1. hexagonal rhenium diboride: r2SCAN, Reuss's bound at 300 K bulk modulus B 337 GPa [experimental value: bulk modulus = 317 GPa (polycrystal, 300 K, resonant ultrasound spectroscopy)]
2. lithium zinc germanide Li₂ZnGe (#216), on the r2SCAN structure: DD-r2SCANH with spin-orbit coupling theoretical lowest direct bandgap 1.11 eV
3. EuTiO3 (Pm-3m): optB86b-vdW lattice parameter along the a axis 3.899 Å [experimental value: a = 3.905 Å (cubic perovskite, 300 K, synchrotron powder x-ray diffraction)]
4. cubic dysprosium sesquioxide, on the r2SCAN structure: TASK (remark: 4f levels left out) theoretical lowest direct bandgap 6.15 eV [experimental value: band gap = 5.0 eV]
5. B2 RhAl (Pm-3m): rev-vdW-DF2 lattice parameter along the a axis 2.988 Å [experimental value: a = 2.981 Å (B2)]
6. calcium iron antimonide CaFe₄Sb₁₂ (#204): revPBE+D3 total magnetic moment per atom 0.1 μB per atom